{"compound": "Pb₂Cd₂S₃Te", "space_group": "Pm", "system": "+4.5% [010] uniaxial strain", "method": "optB88-vdW", "theoretical minimum direct band gap [eV]": 1.302}
{"compound": "CsKBrI", "space_group": "R3m", "system": "+1% [0001] uniaxial strain", "method": "SCAN+rVV10", "theoretical minimum direct band gap [eV]": 4.269}
{"compound": "tungsten nitride (WN₂)", "space_group": "Fd-3m", "system": "biaxial ε_∥ = +3.6%, (001) plane", "method": "HSE06 hybrid DFT", "theoretical minimum direct band gap [eV]": 1.129}
{"compound": "potassium silver iridium chloride (K₂AgIrCl₆)", "space_group": "P-3m1", "method": "HSE06 hybrid DFT", "theoretical minimum direct band gap [eV]": 3.590}
{"compound": "francium rubidium tantalum oxide (FrRb₂TaO₄)", "space_group": "I-42m", "system": "biaxial ε_∥ = +1%, (001) plane", "method": "DFT (PBEsol)", "theoretical minimum direct band gap [eV]": 3.341}
{"compound": "sodium platinum iodide (Na₂PtI₆)", "space_group": "R-3", "system": "+1.5% [11-20] uniaxial strain", "method": "r2SCAN meta-GGA", "theoretical minimum direct band gap [eV]": 1.489}
{"compound": "GaAl3N4", "space_group": "C2/m", "system": "-3% biaxial strain in the (001) plane, other dimensions held", "method": "OFR2", "theoretical minimum direct band gap [eV]": 4.257, "experimental value": "Al0.75Ga0.25N (alloy, wurtzite, P63mc): band gap 5.25 eV (film, 300 K, deep-UV photoluminescence)"}
{"compound": "InB₃P₃Sb", "space_group": "R3m", "method": "HISS", "remark": "doubtful", "theoretical minimum direct band gap [eV]": 1.255}
{"compound": "lithium barium phosphide (Li₄BaP₂)", "space_group": "R-3m", "method": "evGW@r2SCAN", "theoretical minimum direct band gap [eV]": 2.397}
{"compound": "Cs2MgI2Cl2", "space_group": "I4/mmm", "system": "-2.25% uniaxial strain along [100]", "method": "SCAN+rVV10", "theoretical minimum direct band gap [eV]": 4.018}
{"compound": "MgAg2SiS4", "space_group": "I-42m", "method": "DFT-LDA", "theoretical minimum direct band gap [eV]": 1.447}
{"compound": "lithium copper oxide (LiCu₃O₂)", "space_group": "P2", "method": "HSE12", "theoretical minimum direct band gap [eV]": 3.019}